Simulation summary

Al2Te5 (aluminum telluride) (space group C2/c) | r2SCAN+rVV10 | formation energy: -0.37 eV atom⁻¹
Pd (space group P-62m) | DFT (PBEsol) | formation energy: 0.05 eV atom⁻¹
Na26ScNb7O32 (sodium scandium niobium oxide) (space group P1) | HSE06 hybrid DFT | calculated Eg (direct): 4.37 eV
Ta3Tl2C2 (space group P63/mmc) | r2SCAN meta-GGA | volumetric mass density: 14.49 g/cc | cohesive energy: 6.50 eV atom⁻¹ | density of states at the Fermi energy: 0.341 per eV per atom
Hf15MoGe16 (hafnium molybdenum germanide) (space group Cm) | r2SCAN meta-GGA | volume: 18.0 Å³/atom
ErCo3Si2 (erbium cobalt silicide) (space group P63/mmc) | r2SCAN meta-GGA | modulus of elasticity in shear: 119 GPa | Young's modulus (Y): 295 GPa
SiC (space group Pm-3n) | r2SCAN+rVV10 | net spin moment: 0.00 μ_B/atom
BaTm2Se4 (space group Pnma) | r2SCAN+rVV10 (remark: 4f levels left out) | calculated electronic band gap: 1.68 eV
KNbTe2 (potassium niobium telluride) (space group P63/mmc) | r2SCAN meta-GGA | volumetric mass density: 5.67 g/cc | energy above the convex hull of competing phases: 58 meV/atom | cohesive energy: 3.74 eV atom⁻¹
K3O (potassium oxide) (space group P63/mcm) | r2SCAN+D3 | volume: 44.9 Å³/atom
Nb4InTe4Se4 (01-12) surface (space group R3m) | HSE06, as a correction to r2SCAN+rVV10 | IP_HSE06: 5.52 eV | electron affinity (EA) from the HSE06 hybrid functional: 4.56 eV
Ca2OTe (space group P4/nmm) | r2SCAN meta-GGA | volume: 22.9 Å³/atom
Cd2Sb3I (space group C2/c) | an optimally tuned hybrid (PBE-based, with a spin-orbit correction) | calculated Eg^dir − Eg (optimally tuned hybrid): 0.18 eV
Al23Y11Ge2N36 (space group P1) | r2SCANh | formation energy: -1.55 eV atom⁻¹
ReNb7Ba8K8S32 (space group Pm) | r2SCAN meta-GGA | calculated band-gap energy (incl. SOC): 0.97 eV
MgZrS2 (magnesium zirconium sulfide) (space group P63/mmc), (0001) surface | r2SCAN meta-GGA | γ_surf: 1.27 J/m²
rutile HfO2 (space group P42/mnm) | r2SCAN meta-GGA | volume: 12.6 Å³/atom; vs experiment: HfO2 (P21/c): volume = 11.53 Å³/atom (diffraction)
LiTbSe2 (lithium terbium selenide) (space group R-3m), (0001) surface | r2SCAN meta-GGA (remark: 4f levels left out) | ionization energy: 4.74 eV
Cs2Pb2O3 (space group P-1) | DD-RSH-CAM | calculated band gap energy Eg from DD-RSH-CAM: 4.56 eV
CaSrBN2Cl (space group Pnma) | r2SCAN+U, at the ground state's structure | estimated energy separation from the Ce³⁺ 5d state to the conduction band minimum: 1.01 eV
TaHf2O2N3 (110) surface (space group Cmcm) | r2SCAN meta-GGA | γ_surf: 1.12 J/m²
La2CoHfO6 (lanthanum cobalt hafnium oxide) (space group P21/c), neutral oxygen-site vacancy | r2SCAN+U | net moment change per monovacancy (ΔM_vac): 0.00 μB
NaBa2ReO6 (sodium barium rhenium oxide) (space group Fm-3m) | HSE06 hybrid DFT | calculated Eg (direct): 3.35 eV | calculated band-gap energy (incl. SOC): 3.27 eV
ZrP2Se6 (space group R3) | optB86b-vdW | sliding energy barrier: 1.65 meV/Å^2 | interlayer sliding barrier (at the harder gap if there are two): 1.65 meV/Å^2
Mn-Cu-Al compound Mn9Cu2Al5 (space group P4mm) | r2SCAN meta-GGA | B0: 98 GPa
half-Heusler SnAuSc (100) surface (space group F-43m) | r2SCAN meta-GGA | WF: 3.87 eV
Ni-Ru-Al compound NiRu2Al3 (space group P-3m1) | r2SCAN meta-GGA | volumetric mass density: 7.43 g/cc | energy above the convex hull of competing phases: 6 meV/atom | cohesive energy: 5.45 eV atom⁻¹ | density of states at the Fermi energy: 0.21 per eV per atom
CmN (space group Fm-3m) | r2SCAN meta-GGA | modulus of elasticity in shear: 97 GPa | Young's modulus (Y): 238 GPa
ZnBi2PbLi8O12 (space group P2) | G0W0 with spin-orbit coupling | calculated electronic band gap: 2.40 eV
Sc2Mo6O21 (space group R-3) | r2SCAN meta-GGA | modulus of elasticity in shear: 15 GPa | Young's modulus (Y): 35 GPa
MgLi2GeSe4 (space group I-42m) | r2SCAN+rVV10 | B0: 39 GPa
Fe7CoN2 (iron cobalt nitride) (space group Fm-3m), (100) surface | r2SCAN meta-GGA | γ_surf: 1.80 J/m²